Ba2WAuO6 [C2/m]; DFT-HSE06; calculated energy band gap 0.0 eV
C22H19NOSe [P1], at 3 gigapascals; r²SCAN+D3(BJ); calculated energy band gap 2.1 eV
MgAlInSiO6 [R3]; vdW-DF-cx; calculated energy band gap 3.6 eV
MgHgBeS3 [P3m1]; DFT-r2SCAN; calculated energy band gap 1.6 eV
Mg2ZnCdO4 [C2/m], same cell size and shape as Mg2ZnGeO4; DFT-PBEsol; calculated energy band gap 1.8 eV
Ti5CrMn6 [Immm], at 2.5 gigapascals; DFT-PBEsol; calculated energy band gap 0.0 eV
ZrV2N [Cmmm], at 5 GPa; DFT-PBEsol; calculated energy band gap 0.0 eV
In2PbFeCl6 [R-3]; DFT-r2SCAN (remark: doubtful); calculated energy band gap 0.0 eV
Be2SnPbAs4 [I-4], at 1 gigapascals; MS1; calculated energy band gap 0.3 eV
PdSe2 [P21/c], -3% biaxial strain in the (010) plane; optB88-vdW; calculated energy band gap 0.0 eV; vs measured: unstrained PdSe2 (layered pentagonal, Pbca): band gap 0.49 eV (300 K, photoconductor spectral response)
InGa5Al2As8 [C2], at 1.5 gigapascals; DFT-HSE06; calculated energy band gap 1.5 eV
NiPtBi3 [P21/m], uniaxial [001] strain of +1.5%; HSE12s; calculated energy band gap 0.0 eV